Compound  Symmetry  Case  Theory  Average volume per atom [Å3/atom]  observed
Ga2BN2P  Imm2  -  DFT-HSE06  11.6  -
ZnNiIrTi  I-4m2  -  DFT-PBEsol  13.1  -
Rb3ClBr2  P-3m1  -  WC  38.6  -
Si3Se4  C2/m  -  PET-OMAD-S (machine-learned potential)  20.2  -
Ag2GeS3  Cc  -  r²SCAN+SOC  22.2  Ag2GeS3 (Cmc21): volume 22.06 Å³/atom (diffraction)
Heusler AlCo2Ta  -  -0.75% biaxial strain parallel to (001)  DFT-HSE06  13.0  -
Bi3GaMn2  P-4m2  -  DFT-HSE06  24.4  -
NiLaSb  P6_3/mmc  -  DFT-PBEsol  22.9  -
zinc-blende GaSb  -  -  DFT-r2SCAN  28.8  -
Fe7Mn  Fm-3m  -  SevenNet-l3i5 (machine-learned potential)  10.8  -
Al7P5Sb2  R3m  -  DFT-PBEsol  22.7  -
Ra3Sr2CaSe3Te3  Cm  -  DFT-r2SCAN  37.9  -
BiIn4Cu2SbTe4  C222  -  DFT (LDA)  31.2  -
Cu2SnTe3  Imm2  -  DFT-HSE06  29.0  -
Cu4HfSc  P4/mmm  -  SOGGA  14.5  -
HfW2O8  P-3m1  -0.8% biaxial strain in the (0001) plane  HSE06+D3  16.6  -
Co2RbP2  I4/mmm  -  DFT-PBEsol  18.0  -
TiZrPtS6  P3m1  -  rVV10  20.7  -
Al2NiAgTi2  P-6m2  -  DFT-r2SCAN  15.1  -
Ga5N2As3  R3m  under 3 GPa  DFT-r2SCAN  17.4  -
AgIn3Sb2Te2  P-4m2  +3% biaxial strain in the (001) plane  HISS+SOC  34.9  -
Mg4RbP2As  P4/mmm  -  r²SCAN+SOC  25.1  -
Al4N2PAs  I-42m  -  r²SCAN+D3(BJ)  15.0  -
CuLa2CaBa  P4/mmm  -  DFT-r2SCAN  39.7  -